Calculated properties

With r2SCAN, we obtain for Tl₃NbS₄ [I4̄3m, #217] a volume of 29 Å³ per atom. Calculations on TaOBr₂ [C2/m, #12] with r2SCAN+rVV10 yield a volume of 23 Å³ per atom. Calculations on BiIrBr₆ [R3, #146] with optB86b-vdW yield a volume of 31 Å³ per atom. With r2SCAN+rVV10, we obtain for PbPdF₆ [R3̄m, #166] a volume of 13 Å³ per atom. Calculations on Cs₃LaOBr₄ [Immm, #71] with r2SCAN yield a volume of 35 Å³ per atom. Calculations on Na₂Ni₃S₄ [R3̄m, #166] with r2SCAN yield a volume of 19 Å³ per atom. With r2SCAN, we obtain for Ca₂HfNF₅ [Imm2, #44] a volume of 13 Å³ per atom. Calculations on KAcNb₂O₇ [Cc, #9] with r2SCAN yield a volume of 14 Å³ per atom. With r2SCAN, we obtain for calcium thioaluminate (CaAl₂S₄) [I4̄, #82] a volume of 23 Å³ per atom. With r2SCAN, we obtain for ScMgH₄ [R3̄m, #166] a volume of 9 Å³ per atom. With r2SCAN, we obtain for calcium tellurite (CaTeO₃) [Pnma, #62] a volume of 15 Å³ per atom. In experiments on CaTeO3 (P-1), the volume is 16.44 Å³/atom (250 K, diffraction). With r2SCAN, we obtain for RbBrF6 [R-3m] a volume of 16 Å³ per atom. With r2SCAN, we obtain for SrInSn₂ [P4/mmm, #123] a volume of 28 Å³ per atom. With r2SCAN, we obtain for Cs₃PdC₂ [P3̄1m, #162] a volume of 38 Å³ per atom. Calculations on MgB₂S₄ [I4̄, #82] with r2SCAN yield a volume of 16 Å³ per atom. With r2SCAN, we obtain for NaBi2InO6 [P3] a volume of 14 Å³ per atom.